Calculations on spinel CdCr₂Se₄ with HSE06+D3 (remark: D3 may have made this false) yield a mean atomic volume of 21.5 Å³ per atom. Measurements on it find a volume of 22.07 Å³/atom (diffraction).

With TASK, we obtain for tetragonal BiOBr (space group P4/nmm) (on the r2SCAN+rVV10 structure) a computed lowest direct bandgap of 3.59 eV. Experimentally, it has a smallest direct gap of 3.0 eV (293 K, optical absorption).

With PET-MAD (a learned potential that was trained on r²SCAN), at its own relaxed structure and not DFT's, we obtain for monoclinic GaTe (space group C2/m) a mean atomic volume of 31.6 Å³ per atom. Experiment gives it a volume of 29.94 Å³/atom (diffraction).

With r2SCAN, we obtain for K2Zn(CN)4 (space group Fd-3m) a shear modulus (isotropic average) of 4.29 GPa, an E (polycrystalline average) of 12.0 GPa, a polycrystalline Poisson's ratio ν of 0.394, a C11 of 26.7 GPa, a C12 of 15.0 GPa and a C13 of 15.0 GPa.

With PBE, we obtain for TiBr4 (space group Pa-3) an a of 12.488 Å. Experiment gives it a = 11.27 Å (D1_1 (SnI4 type), diffraction).

Calculations on CdCl2-type NiCl₂ (space group R-3m) with B3LYP (remark: it relaxed far from the starting structure) yield a static εr of 4.2.

Calculations on perovskite YTiO₃ with vdW-DF3-opt2 (remark: without LO-TO splitting) yield an ω_max(Γ) of 536 cm^-1. In experiments on it, the highest zone-centre phonon is 650 cm⁻¹ (single crystal, 80 K, polarized Raman scattering).

Calculations on MnSn2 (space group I4/mcm) with PBEsol yield a spin magnetic moment of Mn of 2.27 μB. As measured, MnSn2 (I4/mcm) has an ordered moment of 2.36 μB (CuAl2 (C16) type, for Mn, 77 K, neutron diffraction).

With B3LYP, we obtain for Tl₂TeI₆ (space group P2₁/c) (remark: it relaxed far from the starting structure) a mean atomic volume of 50.4 Å³ per atom. In experiments on it, the volume is 40.12 Å³/atom (diffraction).

Calculations on defect chalcopyrite HgGa₂S₄ with B3LYP yield a computed lowest direct bandgap of 2.69 eV. In experiments on it, the smallest direct gap is 2.84 eV.

Calculations on BaCoF4 (space group Cmc21) with r²SCAN+D3 yield a computed lowest direct bandgap of 1.90 eV.

With rVV10, we obtain for Gd₃Ga₅O₁₂ garnet a shear modulus (isotropic average) of 76.0 GPa, an E (polycrystalline average) of 196 GPa, a polycrystalline Poisson's ratio ν of 0.288, a C11 of 251 GPa, a C12 of 106 GPa and a C13 of 106 GPa. In experiments on it, the shear modulus is 88.3 GPa (garnet, 298 K, Hill average of single-crystal stiffnesses), the Young's modulus is 225 GPa (single crystal, undoped), the Poisson's ratio is 0.281 (garnet, single crystal, 298 K, Hill average of single-crystal constants, adiabatic, ultrasonic pulse), the C11 is 287.03 GPa (garnet, single crystal, 293 K) and the C12 is 114.9 GPa (garnet, single crystal, 293 K, sample labelled [110]).

With HSE06, we obtain for Li₂In₂SiS₆ (space group Cc) an a of 12.188 Å, a b of 7.101 Å, a unit-cell edge length c of 12.159 Å and a lattice angle β of 109.95 degrees. In the lab, it shows a = 12.074, b = 7.022, c = 12.08 Å (single crystal, 296 K, single-crystal diffraction, on the paper's own axes).

Calculations on gamma-CuBr (space group F-43m) with r²SCAN0 yield a highest phonon frequency as q → 0 including the nonanalytic term of 164 cm^-1 and a long-wavelength LO phonon frequency ωLO of 164 cm^-1. Measurements on it find a zone-centre LO phonon of 169 cm⁻¹.

Calculations on BaCuTeF (space group P4/nmm) with PBE+D3 yield an a of 4.384 Å and a unit-cell edge length c of 9.323 Å. In experiments on BaCuTeF (P4/nmm), a = 4.43, c = 9.371 Å (cell quoted from ICSD entry 245624).

With rVV10, we obtain for B1 KI a C33 of 36.4 GPa, a C44 of 3.4 GPa and a C66 of 3.4 GPa. Measurements on it find a C44 of 3.7 GPa (cubic, single crystal, 298 K).

With LDA, we obtain for cubic SrF2 (space group Fm-3m) a zone-center TO phonon frequency of 236 cm^-1. When it is measured, the zone-centre TO phonon is 219 cm⁻¹ (infrared absorption maximum).

Calculations on beta-SrCN₂ with LDA yield an E_form of -1.02 eV atom⁻¹. As measured, SrCN2 (phase not stated) has a formation enthalpy of -72.5 kcal/mol, or -0.786 eV/atom (298 K).

With PBE0, we obtain for marcasite-type RuP₂ (space group Pnnm) an E_form of -0.85 eV atom⁻¹.

With vdW-DF2, we obtain for Zn₃P₂S₈ (space group P-4n2) an E_form of -0.51 eV atom⁻¹.

With revTPSS, we obtain for LaNiO2 (space group P4/mmm) an E_form of -2.21 eV atom⁻¹.

With HSE06, we obtain for ScCu₂ (space group I4/mmm) a mean atomic volume of 15.2 Å³ per atom.

Calculations on schreibersite (Fe₃P) with PBE yield a shear modulus (isotropic average) of 75.5 GPa, an E (polycrystalline average) of 199 GPa, a polycrystalline Poisson's ratio ν of 0.320, a C11 of 251 GPa, a C12 of 166 GPa and a C13 of 133 GPa.

With r²SCAN+D3, we obtain for alpha-Sn (space group Fd-3m) (remark: the same as without the splitting, since it has no polar mode) a highest phonon frequency as q → 0 including the nonanalytic term of 192 cm^-1. Measurements on Sn (Fd-3m) find a zone-centre LO phonon of 6 THz, or 200 cm⁻¹ (α (diamond type)).